HfMoS4 (hafnium molybdenum sulfide), two-dimensional (2D) nanosheet | PBE (remark: doubtful) | magnetic moment: 0.04 μB per atom
Fe-Co compound Fe5Co3 (Cmmm), ε_biax = -1.5% in the (001) plane | SevenNet-0 (machine-learned potential) | energy relative to the unstrained cell: 2.961 meV/atom | mean in-plane stress, positive in tension: -2.645 GPa
CuGaSeTe (I4mm) | LDA | density of states within about 0.2 eV of the Fermi level: 0.423 states/eV per atom | mean Fermi velocity: 7.047 10⁵ m/s
GaAlO3 (gallium aluminum oxide) (Imma), under 9 GPa | PBE | calculated band gap: 2.14 eV; vs observed: GaAlO3 (alloy, R-3c): band gap 6.45 eV (film, XPS energy-loss onset)